DFT results

DFT (r2SCAN) gives KLaS2 (R-3m) (remark: without LO-TO splitting) an ω_max(Γ) of 243 cm⁻¹.

r2SCAN+rVV10 predicts that ZnBeSi2O6 (R-3) (remark: without LO-TO splitting) has an ω_max(Γ) of 1125 cm⁻¹.

DFT (r2SCAN) gives Na2Ca(CO3)2 (P1) (remark: without LO-TO splitting) an ω_max(Γ) of 1471 cm⁻¹.

DFT (r2SCAN) gives Ca4SbAsO (I4mm) (remark: without LO-TO splitting) an ω_max(Γ) of 378 cm⁻¹.

hybrid DFT (HSE06) predicts that Hg2Si2O5 (C2) (remark: without LO-TO splitting) has an ω_max(Γ) of 1103 cm⁻¹.

DFT (r2SCAN) predicts that Bi2TeF4 (R-3m) (remark: without LO-TO splitting) has an ω_max(Γ) of 324 cm⁻¹.

r2SCAN+rVV10 gives PbCN2 (Pnma) (remark: without LO-TO splitting) an ω_max(Γ) of 2011 cm⁻¹.

r2SCAN+rVV10 gives rutile SnO2 (remark: without LO-TO splitting) an ω_max(Γ) of 772 cm⁻¹. Experimentally, SnO2 (P42/mnm) has a highest zone-centre phonon of 773 cm⁻¹ (rutile (cassiterite), Raman).

DFT (r2SCAN) predicts that CsCdScSe3 (Cmcm) (remark: without LO-TO splitting) has an ω_max(Γ) of 245 cm⁻¹.

DFT (r2SCAN) gives high-pressure orthorhombic FeP4 (remark: without LO-TO splitting) an ω_max(Γ) of 523 cm⁻¹.

DFT (r2SCAN) predicts that CsTaF6 (R-3) (remark: without LO-TO splitting) has an ω_max(Γ) of 682 cm⁻¹.

DFT (r2SCAN) gives RbLi2Re3O12 (R-3) (remark: without LO-TO splitting) an ω_max(Γ) of 1019 cm⁻¹.